First-principles data

Q: What does LDA give for BaHfV2O8 (P-3m1, trigonal) (+1% biaxial strain in the (10-10) plane)?
A: The volume is 16.0 Å³/atom.

Task: estimate the PBEsol result for CoPt2 (C2/m).
Answer: volume 13.7 Å³/atom

In experiments on BS (rhombohedral, gamma-GaS type, R-3m), the highest zone-centre phonon is 1047 cm⁻¹ (powder, 300 K, Raman spectroscopy).
Task: estimate the rVV10 result for BS (boron monosulfide) (P-3m1, trigonal) (remark: without LO-TO splitting).
Answer: highest zone-center phonon frequency 1012 cm-1

Task: estimate the HSE06 result for ordered AlSb0.25P0.75 (P21, monoclinic).
Answer: volume 20.5 Å³/atom

Task: estimate the r2SCAN+D3(BJ)-ATM+SOC result for CaAuAs (P-6m2, hexagonal) (+4.5% uniaxial strain along [1-100]).
Answer: density of states within about 0.2 eV of the Fermi level 0.229 states/eV per atom, mean Fermi velocity 4.414 10⁵ m/s, energy relative to the unstrained cell 12.55 meV/atom and uniaxial stress, positive in tension 3.927 GPa

Task: estimate the r²SCAN result for In7N3As3Sb (Imm2, orthorhombic).
Answer: lattice constant a 4.020 Å, lattice constant b 4.051 Å, lattice constant c 39.38 Å, density 6.175 g/cm³, mean distance to the nearest neighbour 2.412 Å and shortest distance from N to its first shell of neighbours 2.215 Å

Task: estimate the PBEsol result for Sc2CoRu2Ir (C2/m, monoclinic).
Answer: formation energy -0.47 eV/atom

As measured, unstrained AgGaSe2 (I-42d) has a highest zone-centre phonon of 252.1 cm⁻¹ (polarised infrared spectroscopy).
Q: What does LDA give for chalcopyrite AgGaSe2 (I-42d) (+2.4% uniaxial strain along [110]) (remark: without LO-TO splitting)?
A: The highest zone-center phonon frequency is 252 cm-1.

Q: What does r²SCAN give for LiThNSe (R-3m, rhombohedral) (remark: without LO-TO splitting)?
A: The highest zone-center phonon frequency is 567 cm-1.

Task: estimate the HISS+SOC result for ordered Ga1.5Al1.5BSb4 (R3m, rhombohedral) (remark: doubtful: the gap is so narrow that the bands may be crossed or inverted).
Answer: calculated smallest direct gap 0.062 eV

Task: estimate the PBEsol result for BaZnO2 (barium zincate) (P3121, trigonal) (-1.2% uniaxial strain along [0001]).
Answer: calculated smallest direct gap 2.484 eV

Task: estimate the PBEsol result for Sc3Os3Ge2Si (P-62m).
Answer: bulk modulus 186 GPa

Task: estimate the HSE06 result for Ta6Cu3Ag (Amm2, orthorhombic).
Answer: calculated band gap 0.00 eV

Q: What does LAK give for MgSnF6 (magnesium hexafluorostannate) (Fm-3m, cubic) (remark: doubtful)?
A: The hole mass (harmonic mean over directions) is 2.724 m_e.

Task: estimate the r²SCAN result for Cu4SnPbSe6 (Cm, monoclinic).
Answer: formation energy -0.31 eV/atom

Experimentally, LiSn (P2/m) has a volume of 20.53 Å³/atom (diffraction).
Q: What does PET-MAD-S 1.6 (machine-learned potential) give for LiSn (P2/m, monoclinic)?
A: The volume is 20.6 Å³/atom.

Task: estimate the BEEF-vdW result for TaIrAuNi (I-4m2, tetragonal) (remark: without LO-TO splitting).
Answer: highest zone-center phonon frequency 188 cm-1

Task: estimate the r2SCAN+D3(BJ)-ATM result for ordered SrHf0.5Zr0.5O3 (I4/m, tetragonal).
Answer: calculated band gap 4.46 eV

Task: estimate the PBEsol result for Ga7N2P2As3 (R3m, rhombohedral) (-0.75% biaxial strain in the (0001) plane).
Answer: volume 18.4 Å³/atom

Q: What does LDA give for Ta2Mo (P4/nmm)?
A: The volume is 16.4 Å³/atom.

Q: What does LDA give for In2BP3 (I-4m2, tetragonal) (remark: doubtful: it includes the strain energy of another functional's geometry)?
A: The formation energy is 0.04 eV/atom.

Task: estimate the MS-PBEl result for ZnTiF6 (zinc hexafluorotitanate) (Fm-3m, cubic) (+1.5% biaxial strain in the (001) plane).
Answer: calculated band gap 4.72 eV

Task: estimate the PET-MAD-S 1.6 (machine-learned potential) result for Ir2Cu3 (C2/m).
Answer: highest zone-centre vibration of the computed cell 246.3 cm⁻¹

Q: What does r²SCAN give for InB4P4Sb (I-4, tetragonal) (remark: without LO-TO splitting)?
A: The highest zone-center phonon frequency is 701 cm-1.